DFT results

r2SCAN gives beryllium-doped GaP containing 25 mol% GaAs, with a dopant concentration of 10^19.3 cm⁻³, after growth in 10^−1 bar of hydrogen at 1000 °C and anion share 0.5 followed by annealing at 475 °C a log10 of the p-type carrier density in 1/cm³ of 19.30 and a supersaturation Δμ of -0.609 eV.

r2SCAN meta-GGA gives Eu$_{3}$O$_{4}$Cl (I$\bar{4}$m2, tetragonal) (remark: the magnetic order is undecided) a maximum local magnetic moment of 5.99 μB and a saturation magnetisation μ_0M_s of 1.41 T.

r2SCAN meta-GGA predicts that AlN: AlN with 2 Ge added, and 2 Al and 1 N removed, in charge state +1, structure 4d89af has an energy relative to the initial configuration of -1.45 eV.

r2SCAN meta-GGA predicts that alpha-NaAlO2 (R-3m) has a volume per atom of 9 Å3/atom.

r2SCAN predicts that 10^18.5 cm⁻³ Be-doped GaSe from growth at 900 °C and anion share 0.7 has a log10 of the p-type carrier density in 1/cm³ of 17.44, an E$_{A}$ − E$_{V}$ of 0.178 eV, a log10 of the compensating charge density in e/cm³ of 15.44 and a supersaturation Δμ of 0.0694 eV.

Experiment gives TiCl2 (P-3m1) a formation enthalpy of -513.8 kJ/mol (298 K). HSE06+D3 predicts that TiCl2 (R-3m) (no spin) has an E$_{f}$ of -1.7 eV atom⁻¹.

r2SCAN meta-GGA predicts that the (20$\bar{2}$1) surface of Ta$_{6}$CN$_{2}$ (P$\bar{3}$1m, trigonal) has a work function φ of 3.5 eV.

r2SCAN meta-GGA predicts that the (113) surface of Pt5GaP (P4/mmm) has a surface energy σ of 1.5 J/m2.

r2SCAN predicts that GaSb, doped with 10^20.38 cm⁻³ Si, grown at 520 °C with anion share 0.5 has a log10 of the p-type carrier density in 1/cm³ of 20.32 and a supersaturation Δμ of 0.235 eV.

r2SCAN meta-GGA predicts that Cs$_{2}$PtF$_{6}$ (Fm$\bar{3}$m, cubic) has an energy gain upon hole self-trapping of 1.04 eV and a separation between the STH level and the top of the valence band of 2.16 eV.

DFT-LDA gives Zn2GaSe3Br (P1) a volume per atom of 23 Å3/atom.

r2SCAN+rVV10 predicts that the (001) surface of Nb3Sn7 (P-1) has a work function φ of 4.9 eV.

PBEsol gives ZrO2: monoclinic ZrO2 with 1 C and 2 Y added, and 2 Zr removed, structure 95ed57 an energy relative to the initial configuration of -0.66 eV.

r2SCAN predicts that GeO2, doped with 10^18 cm⁻³ Ga, grown at 1100 °C with anion share 0.3 has a position of the Fermi level at 300 K of 0.119 eV and a decimal logarithm of the solubility in atoms per cubic centimetre of 18.98.

r2SCAN meta-GGA predicts that SrGaAsO (P6$_{3}$mc, hexagonal) has a volume per atom of 21 Å3/atom.

the Hubbard-I limit (on PBEsol, with multiplets scaled to measurement) gives GdHSe (P$\bar{6}$m2, hexagonal) a f-ion oxidation state (Hubbard-I) of 3 and a Hubbard-I charge-transfer energy Δ$_{CT}$ (filled bands → f shell) of 6.4 eV.